[r2SCAN+U] trigonal cobalt(II) fluoride (CoF2) in P-31m: largest atomic moment = 2.66 μB, magnetisation = 0.34 T, lead of parallel spins over the best other order = -17 meV per magnetic atom; vs experimental value: CoF2 (rutile, P42/mnm): ordered moment = 2.57 μB (powder, for Co, neutron diffraction)
[r2SCAN+rVV10] Mn3RuGaSb5 in P3m1: largest atomic moment = 3.96 μB, magnetisation = 0.00 T, size of the spin polarisation at Fermi level = 0.00 %, lead of parallel spins over the best other order = -50 meV per magnetic atom
[r²SCAN] rhombohedral Co3Mg3Sc2 in R-3m: largest atomic moment = 1.45 μB, magnetisation = 0.15 T, size of the spin polarisation at Fermi level = 19 %, lead of parallel spins over the best other order = 19 meV per magnetic atom
[r2SCAN+U+rVV10] monoclinic VSbO4Se in P21 (remark: the magnetic order is undecided): largest atomic moment = 1.53 μB, magnetisation = 0.00 T, lead of parallel spins over the best other order = -4 meV per magnetic atom
[r²SCAN] tetragonal PdFe2Mn in I-4m2: largest atomic moment = 3.74 μB, magnetisation = 2.13 T, size of the spin polarisation at Fermi level = 58 %, lead of parallel spins over the best other order = 55 meV per magnetic atom
[r²SCAN] AuIr2O2F8 in P-1: largest atomic moment = 0.53 μB, magnetisation = 0.00 T, size of the spin polarisation at Fermi level = 0.00 %
[r2SCAN+rVV10] MnCu4C2S2 in P1: largest atomic moment = 4.22 μB, magnetisation = 0.00 T, size of the spin polarisation at Fermi level = 0.00 %, lead of parallel spins over the best other order = -124 meV per magnetic atom
[r2SCAN+U+rVV10] monoclinic PdFeSbO5 in P2/m: largest atomic moment = 3.99 μB, magnetisation = 0.00 T, lead of parallel spins over the best other order = -29 meV per magnetic atom